DFT results

optB88-vdW run on NbSeO5 (#1), neutral interstitial argon, 28-atom cell finished: calculated widest DOS gap near the Fermi level E_F = 2.437 eV, calculated gap between the highest occupied and lowest unoccupied levels = 2.437 eV
HSE06 run on La2NiGaO6 (#12), neutral vacant oxygen site (site 2 of 2), 40-atom cell finished: calculated widest DOS gap near the Fermi level E_F = 1.271 eV, calculated gap between the highest occupied and lowest unoccupied levels = 1.271 eV, maximum local spin moment = 1.687 Bohr magnetons
HSE06 run on Sc2S3, Bi substituting for S (3-fold site) in a sheet, 1 in 21 finished: calculated widest DOS gap near the Fermi level E_F = 0.873 eV, calculated gap between the highest occupied and lowest unoccupied levels = 0.667 eV, total spin moment m_s of the cell = 1 Bohr magnetons, maximum local spin moment = 0.361 Bohr magnetons
LDA run on KH4F5 (I41/a), Rb substituting for K, 1 in 4 finished: calculated widest DOS gap near the Fermi level E_F = 7.205 eV, calculated gap between the highest occupied and lowest unoccupied levels = 7.205 eV
HSE06 run on Ga7P5As2 (#44) finished: calculated widest DOS gap near the Fermi level E_F = 2.018 eV, calculated gap between the highest occupied and lowest unoccupied levels = 2.018 eV
RS-DDH run on BiAlO3 (P4mm), Sb substituting for Bi, 1 in 8 finished: calculated widest DOS gap near the Fermi level E_F = 3.031 eV, calculated gap between the highest occupied and lowest unoccupied levels = 3.031 eV
r2SCAN+rVV10 run on cobalt trichloride (CoCl3), neutral vacant chlorine site in a sheet, 32-atom cell (remark: doubtful: the cell isn't fully relaxed) finished: calculated widest DOS gap near the Fermi level E_F = 0.515 eV, calculated gap between the highest occupied and lowest unoccupied levels = 0.000 eV
TPSSh run on Y3Sc4InN8 (#8), neutral vacant scandium site (site 1 of 4), 32-atom cell (remark: doubtful: the moment doesn't fit the electron count, so bands are partly filled on this k-mesh) finished: calculated widest DOS gap near the Fermi level E_F = 1.062 eV, calculated gap between the highest occupied and lowest unoccupied levels = 0.000 eV, total spin moment m_s of the cell = 1.5 Bohr magnetons, maximum local spin moment = 0.260 Bohr magnetons
HSE06 run on MgGaAlO4 (C2/m), Ge substituting for Ga, 1 in 6 finished: calculated widest DOS gap near the Fermi level E_F = 3.360 eV, calculated gap between the highest occupied and lowest unoccupied levels = 1.008 eV, total spin moment m_s of the cell = 1 Bohr magnetons, maximum local spin moment = 0.242 Bohr magnetons
PBE0 run on TiVO3 (#155), neutral vacant oxygen site (site 2 of 2), 40-atom cell finished: calculated widest DOS gap near the Fermi level E_F = 1.832 eV, calculated gap between the highest occupied and lowest unoccupied levels = 1.832 eV, total spin moment m_s of the cell = 0.000 Bohr magnetons, maximum local spin moment = 2.382 Bohr magnetons
PBEsol run on Cu2AlBSe4 (#82), nickel on the boron site, 1 in 4 (remark: doubtful: the moment doesn't fit the electron count, so bands are partly filled on this k-mesh) finished: calculated widest DOS gap near the Fermi level E_F = 0.783 eV, calculated gap between the highest occupied and lowest unoccupied levels = 0.000 eV
LDA run on Cs3ReO4 (#121), barium on the cesium site (site 1 of 2), 1 in 12 finished: calculated widest DOS gap near the Fermi level E_F = 1.298 eV, calculated gap between the highest occupied and lowest unoccupied levels = 0.000 eV
r2SCAN run on Cd8Zn6SeS13 (#5) finished: calculated widest DOS gap near the Fermi level E_F = 1.735 eV, calculated gap between the highest occupied and lowest unoccupied levels = 1.735 eV
DD-RSH-CAM run on K2FeCuC6N6 (#2), neutral vacant nitrogen site (site 3 of 3), 32-atom cell (remark: doubtful) finished: calculated widest DOS gap near the Fermi level E_F = 4.133 eV, calculated gap between the highest occupied and lowest unoccupied levels = 4.133 eV
HSE06 run on SrV3O7 (Pmmn), Cl substituting for O (2-fold site), 3.57% Cl finished: calculated widest DOS gap near the Fermi level E_F = 3.184 eV, calculated gap between the highest occupied and lowest unoccupied levels = 3.184 eV, total spin moment m_s of the cell = 13 Bohr magnetons, maximum local spin moment = 1.587 Bohr magnetons
PBE0 run on AgHgPS4 (#7), neutral phosphorus on the mercury site, 28-atom cell (remark: doubtful) finished: calculated widest DOS gap near the Fermi level E_F = 1.783 eV; vs measured: undoped AgHgPS4 (Pc): band gap 2.63 eV (optical band gap)